Computed values

| formula | symmetry | experiment | theory | result |
|---|---|---|---|---|
| CaGeO3 | I41/a | CaGeO3 (Pnma): volume = 10.32 Å³/atom (diffraction) | HSE06 | V/N 12.2 Å^3/atom |
| CaFe2Si2 | I4/mmm | - | r2SCAN | V/N 15.8 Å^3/atom |
| chromium dioxide | #62 | CrO2 (P42/mnm): density = 4.8 g/cm³ (powder), cohesive energy = 5.16 eV per atom | r2SCAN | D_calc 4.50 g/cc; formation energy ΔE_cp relative to the most competing phases 71 meV atom⁻¹; E_coh 5.17 eV per atom; DOS(E_F) 0.19 per eV per atom |
| SrMn3Al9 | #12 | - | r2SCAN | shear modulus 62 GPa; tensile modulus 147 GPa |